Simulation summary

With rVV10, we obtain for tetragonal SnMgO2 (space group P4mm, #99) a cell volume per atom of 18.1 Å3/atom. Calculations on tetragonal CrWCuGa (space group P4mm, #99) (at 12 GPa) with DFT-PBE yield a cell volume per atom of 13.1 Å3/atom. With PET-OMAD-S (machine-learned potential), we obtain for rhombohedral Sc4In3N7 (space group R3m, #160) a cell volume per atom of 11.7 Å3/atom. Calculations on B2 ZrRu with WC yield a cell volume per atom of 16.9 Å3/atom. In the lab, it shows a volume of 17.16 Å³/atom (diffraction).